Calculated properties

Formula  Symmetry  Case  Theory  Remark  Result  experiment
GeSi₅Ta₃  C2  (201) facet  DFT-r2SCAN  -  non-dissociative N₂ adsorption energy with the r2SCAN functional -0.95 eV  -
Al₄Bi₂Ti₇  P2₁/m  -  DFT-r2SCAN  -  D_calc 5.80 g/cm^3; E_coh per atom 4.32 eV/atom; density of states at the Fermi level 0.538 per eV per atom  -
Au₂Co₂Ta₂W  I4/mmm  -  DFT-r2SCAN  -  modulus of elasticity in shear 57 GPa; E 155 GPa  -
Ge₂InN₄Na  Pc  -  DFT-r2SCAN  -  net spin moment 0.0 μB/atom  -
In₃₁O₃₂Tc  P4mm  -  DFT-r2SCAN  -  formation energy from the elements -1.5 eV/atom  -
O₁₀Rb₂Ti₃Y₂  P2₁/c  -  DFT-r2SCAN  -  bulk modulus B 94 GPa  -
Ca₂I₄LaP  P3m1  -  DFT-HSE06  -  calculated smallest valence-to-conduction band separation at the same k-point 2.92 eV; calculated band gap including spin-orbit coupling 2.59 eV  -
BNiW  Pnma  -  DFT-PBEsol  -  bulk modulus B 338 GPa  -
Tl3VO4  I-42m  -  DFT-HSE06  -  calculated smallest valence-to-conduction band separation at the same k-point 2.70 eV  -
La₄LiTe₅  I4  (001) facet  DFT-r2SCAN  -  non-dissociative H₂ adsorption energy with the r2SCAN functional -0.13 eV  -
K₃TaTe₄  Pnma  -  r²SCAN+rVV10  -  modulus of elasticity in shear 6 GPa; E 17 GPa  -
CHfMg₂N₄Ti₂  Immm  -  DFT-r2SCAN  -  D_calc 6.22 g/cm^3; ΔE vs. competing phases 93 meV per atom; E_coh per atom 6.00 eV/atom; density of states at the Fermi level 0.06 per eV per atom  -
Mg4TeSe3  P-43m  -  DFT-r2SCAN  -  ε_elec from r2SCAN 4.46  -
Na2FeAlO4  Pc  -  r²SCAN+U  -  modulus of elasticity in shear 35 GPa; E 93 GPa  -
F₄GeO₂Sn  P1̄  -  r²SCAN+rVV10  -  D_calc 5.27 g/cm^3; E_coh per atom 4.39 eV/atom  -
O₁₃Si₄V₂  C2  element: O  r²SCAN+U  -  formation energy of a surface O vacancy 5.95 eV  -
YPdSb  P63mc  (10-12) surface  DFT-r2SCAN  on the Sb side of (10−12), with the saddle 0.17 eV below the gas  r2SCAN H₂(g) dissociative chemisorption barrier 0 eV  -
AlO₄W  C2/m  -  DFT-r2SCAN  -  volume per atom 10 Å^3/atom  volume = 9.78 Å³/atom (diffraction)
NaZr2NS2  P-3m1  -  DFT-r2SCAN  -  net spin moment 0.0 μB/atom  -
Ce₂MnN₃  Immm  (001) facet  DFT-PBEsol  -  surface energy 1.4 J/m^2  -
Ba₄S₇W₃  Fm3̄m  -  DFT-HSE06  -  calculated energy band gap 1.5 eV  -
In₂N₉Ti₁₀  R3̄m  -  DFT-r2SCAN  -  net spin moment 0.0 μB/atom  -
Co₂Ni  Immm  (010) facet  DFT-r2SCAN  -  work function 4.6 eV  -
PtTaW₈  P4/nmm  -  DFT-r2SCAN  -  bulk modulus B 302 GPa  -